Computed values

pyrochlore yttrium dititanate in Fd$\bar{3}$m | r²SCAN0 (remark: the highest of several) | ω$_{LO}$(Γ): 767 cm-1
siderite (iron carbonate) | PBE0 | cell parameter a: 4.690 Å | lattice constant c: 15.447 Å [experimental value: a = 4.689, c = 15.373 Å (diffraction)]
Ba(IO$_3$)$_2$·H$_2$O in C2/c | HSE06+D3 | calculated energy band gap: 5.25 eV
tungsten ditelluride in Pmn2$_1$ | RPBE (remark: it relaxed far from the starting structure) | enthalpy of formation: -0.09 eV atom⁻¹ [experimental value: formation enthalpy = -38 kJ/mol, or -0.131 eV/atom (single crystal, 298.15 K, fluorine combustion calorimetry)]
MnP-type IrSi in Pnma | BEEF-vdW | enthalpy of formation: -0.66 eV atom⁻¹ [experimental value: formation enthalpy = -134 kJ/mol, or -0.694 eV/atom (298 K)]
body-centered cubic sodium | HSE06 | V/N: 37.7 Å^3/atom [experimental value: volume = 37.98 Å³/atom (78 K, diffraction)]
potassium trimolybdate in C2/c | PBEsol | enthalpy of formation: -2.09 eV atom⁻¹
rock-salt lanthanum phosphide | r²SCAN+D4 | cell parameter a: 6.054 Å [experimental value: a = 6.01 Å (rock-salt)]
D03 Fe3Ga in Fm-3m | HSEsol | enthalpy of formation: -0.07 eV atom⁻¹
indium fluoride in R$\bar{3}$c | B3LYP | V/N: 16.9 Å^3/atom [experimental value: volume = 15.19 Å³/atom (diffraction)]
Bi2MoO6 in P21/c, on the r2SCAN+D4 structure | r2SCAN | electronic contribution to the dielectric constant: 5.11
2H-aluminum nitride | revPBE | static ε$_r$: 8.9 [experimental value: static permittivity = 8.9]